Calculated properties

## SnMoO4 (I41md)
PBEsol+DMFT results
maximum PM-phase persistent d-shell moment: 1.758 μ_B
max. d-shell μ_inst: 2.164 μ_B

## Co2TeSeS2 (P21), 2 + 2 superlattice
MACE-MPA-0 (machine-learned potential) results
mean atomic volume: 17 Å³ per atom

## Al1 B2 Ga1 N3 Sb1 (No. 160), 1/1 superlattice
optB88-vdW results
density of electronic states g(E) within roughly 0.4 eV on either side of the Fermi level: 0.096 states/eV per atom

## As1 Cr1 Mn1 P1 (No. 6), 1/1 superlattice
LDA results
density of electronic states g(E) within roughly 0.4 eV on either side of the Fermi level: 0.651 states/eV per atom
spin polarisation in the vicinity of the Fermi level: -4.64 %
largest local magnetic moment (spin contribution): 2.252 μ_B

## BaBiN3 (Pm-3m)
HISS results
computed E_gap: 0.0 eV

## Co2 Fe1 Ni1 Zr8 (No. 89), 1/1 superlattice
r²SCAN results
heat of formation: -0.2 eV per atom

## Al1 Pd1 Y2 (No. 38)
PET-OMat-S (machine-learned potential) results
G_H: 14.76 GPa
isotropic Young's modulus in the Voigt–Reuss–Hill (VRH) scheme: 41.17 GPa
ω_max(Γ) of the simulation cell: 266.3 1/cm
Poisson's ratio (Voigt–Reuss–Hill average): 0.395
speed of sound (longitudinal, polycrystalline): 3.951 km/s
aggregate shear-wave velocity V_S: 1.648 km/s

## Pd1 Pt1 Si1 (No. 129)
PBEsol results
mean atomic volume: 15 Å³ per atom

## Au2 Ta1 W1 Zr4 (No. 123), 1/1 superlattice
SevenNet-l3i5 (machine-learned potential) results
elastic stiffness constant C44: 43.36 GPa
Poisson's ratio (Voigt–Reuss–Hill average): 0.414
speed of sound (longitudinal, polycrystalline): 3.830 km/s
aggregate shear-wave velocity V_S: 1.470 km/s
elastic Debye temperature θ_D: 181.8 K

## Co1 Fe1 Ni1 Pt1 (No. 25), 1/1 superlattice
PBEsol results
net magnetic moment μ: 1.4 μ_B/atom
experimental value: Co1 Fe1 Ni1 Pt1 (alloy, Fm-3m): saturation moment per atom 1.452 μB (50 K, isothermal magnetization)

## Ni1 Pt2 Zr3 (No. 11)
LDA results
density of electronic states g(E) within roughly 0.4 eV on either side of the Fermi level: 0.772 states/eV per atom

## Ru1 V5 (No. 65)
HSE06 results
density of electronic states g(E) within roughly 0.4 eV on either side of the Fermi level: 0.709 states/eV per atom

## Ag6 Cu4 Sc1 Zr1 (No. 31), 2/2 superlattice
PBEsol results
density of electronic states g(E) within roughly 0.4 eV on either side of the Fermi level: 0.495 states/eV per atom

## Cr3 Ge2 Mo3 (No. 148), 2/2 superlattice
PBEsol results
heat of formation: -0.1 eV per atom

## ZrNi2Si2 (I4/mmm)
LAK results
remark: doubtful: it includes the strain energy of another functional's geometry
heat of formation: -0.7 eV per atom

## Co1 Nb6 Rh1 (No. 200), 1/1 superlattice
PBEsol results
mean atomic volume: 16 Å³ per atom

## InBr (Fm-3m)
PBEsol results
lattice parameter a: 6.489 Å
density: 4.733 g/cm^3
mean NN distance: 3.245 Å
mean nearest-neighbour (NN) distance of bromine for a coordination number of 6: 3.245 Å
experimental value: InBr (orthorhombic, Cmcm): density 4.96 g/cm³

## Al1 Be4 Co1 (No. 216)
PET-OMat-S (machine-learned potential) results
heat of formation: -0.3 eV per atom

## Au3 Ta1 Zn2 (No. 123)
LDA results
density of electronic states g(E) within roughly 0.4 eV on either side of the Fermi level: 0.388 states/eV per atom

## ordered MoSi0.5Ge1.5 (No. 38)
PET-MAD-S 1.6 (machine-learned potential) results
G_H: 153.2 GPa
isotropic Young's modulus in the Voigt–Reuss–Hill (VRH) scheme: 351.7 GPa
ω_max(Γ) of the simulation cell: 319.6 1/cm
Poisson's ratio (Voigt–Reuss–Hill average): 0.148
speed of sound (longitudinal, polycrystalline): 6.676 km/s
aggregate shear-wave velocity V_S: 4.291 km/s

## Au1 Ni1 Pd1 Sn2 (No. 156)
r²SCAN results
density of electronic states g(E) within roughly 0.4 eV on either side of the Fermi level: 0.367 states/eV per atom

## Al1 Cu1 Pt2 W2 (No. 99), 1/1 superlattice
r²SCAN results
density of electronic states g(E) within roughly 0.4 eV on either side of the Fermi level: 0.543 states/eV per atom

## ordered Zr0.5Hf0.25Ti0.25Si (No. 4), 2/2 superlattice
PET-MAD-S 1.6 (machine-learned potential) results
G_H: 90.73 GPa
isotropic Young's modulus in the Voigt–Reuss–Hill (VRH) scheme: 222.2 GPa
Poisson's ratio (Voigt–Reuss–Hill average): 0.224
speed of sound (longitudinal, polycrystalline): 6.301 km/s
aggregate shear-wave velocity V_S: 3.756 km/s
elastic Debye temperature θ_D: 483.1 K

## In4Sb (P-3m1)
MACE-MPA-0 (machine-learned potential) results
heat of formation: 0.0 eV per atom

## ordered ZrCuSi0.5Ge0.5P (No. 115), 1/1 superlattice
PBEsol results
computed E_gap: 0.0 eV

## SrZrAs2 (P63/mmc)
HSE06 results
density of electronic states g(E) within roughly 0.4 eV on either side of the Fermi level: 0.120 states/eV per atom

## ordered V2CSn0.5Ge0.5 (No. 187), 1/1 superlattice
PET-MAD-S 1.6 (machine-learned potential) results
elastic Debye temperature θ_D: 506.1 K

## D022 NbPd3 (No. 139)
MACE-MPA-0 (machine-learned potential) results
mean atomic volume: 16 Å³ per atom
experimental value: volume 14.90 Å³/atom (diffraction)

## Mg1 O1 (No. 225)
PBEsol results
speed of sound (longitudinal, polycrystalline): 9.537 km/s
aggregate shear-wave velocity V_S: 5.921 km/s
elastic Debye temperature θ_D: 922.2 K
experimental value: longitudinal speed of sound 9.661 km/s (periclase, polycrystal, 298 K, ultrasonic interferometry), transverse speed of sound 6.014 km/s (rock salt, 300 K, Hill average of single-crystal constants, ultrasonic pulse), Debye temperature 946 K (limit as T approaches 0 K)

## MoPt2-type VPt2
HSE06 results
bulk modulus B: 278 GPa

## Co1 Ni1 Rh6 (No. 123), 1/1 superlattice
MACE-MPA-0 (machine-learned potential) results
mean atomic volume: 14 Å³ per atom

## purple plague (AuAl2)
HSEsol results
density of electronic states g(E) within roughly 0.4 eV on either side of the Fermi level: 0.260 states/eV per atom